Simulation summary

vdW-DF2 gives Ti2IrSi2 (space group Immm) a V/N of 15.7 Å³/atom.

PBEsol gives indium tantalate (InTaO4) (space group C2/m) (ε_[010] = -0.75%, uniaxial) a V/N of 14.2 Å³/atom. In the lab, unstrained InTaO4 (P2/c) shows a volume of 11.98 Å³/atom (diffraction).

LDA predicts that LaP2O4I (space group P4/mmm) has a V/N of 14.6 Å³/atom.

PET-OMAD-S (machine-learned potential) gives ordered In0.5Al0.5N (space group P3m1) a V/N of 12.9 Å³/atom.

LDA gives ordered In0.5Ga0.5S (space group Pmn2_1) a V/N of 20.3 Å³/atom.

r2SCAN-L gives MgLa2TlN (space group P4/mmm) a V/N of 23.9 Å³/atom.

MACE-MPA-0 (machine-learned potential) gives Li5NBr2 (space group Immm) (at 8 GPa) a V/N of 13.9 Å³/atom.

HSE06 gives Zr4RhCu (space group Cmmm) a V/N of 19.2 Å³/atom.